DFT results

According to PBEsol, the (11-20) surface of InBP2 in R3m (7.3 Å film) has an IP of 5.0 eV.

At the PBE level, Ga3P2As (100) in I-4m2, No. 119 (slab thickness = 7.7 Å) shows an IP of 5.1 eV.

According to PBE, SnPtTe4 (100) in C2/m, No. 12 (slab thickness = 5.5 Å) has an IP of 4.8 eV.

According to PBE, a (11-20)-oriented film of ScAlN2 (approx. thickness: 8 Å, orientation: {110} (parent cubic basis), substitution: B for outermost Al) has an IP of 3.7 eV.

Experimentally, WS2 (R3m) has an ionisation energy of 5.74 eV (film, 1 layer). At the LDA level, an atomically thin sheet of 3R-tungsten disulfide in R3m, No. 160 (1 layer thick) shows an IP of 5.9 eV.

According to PW91, CsO3Cl (100) in Pmn21, No. 31 (slab thickness = 6.6 Å) has an IP of 6.0 eV.

At the HSE06@PBE level, hexagonal lithium phosphide (11-20) (slab thickness = 10.6 Å) shows an IP of 4.6 eV.

At the PBEsol level, SnGeN2 (010) in Ima2, No. 46 (slab thickness = 11.5 Å) shows an IP of 4.5 eV.

According to r2SCAN, the (100) surface of Al5PAs4 in Imm2 (4.0 Å film) has an IP of 6.0 eV.

According to PBE, ferroelectric orthorhombic hafnium oxide (100) (slab thickness = 5.3 Å) has an IP of 7.2 eV.

According to vdW-DF, tantalum pentoxide (010) in Pmmn, No. 59 (slab thickness = 13.0 Å) has an IP of 5.4 eV.

At the HSE06 level, Hg2SeTe (010) in Pmc21, No. 26 (slab thickness = 7.7 Å) shows an IP of 5.3 eV.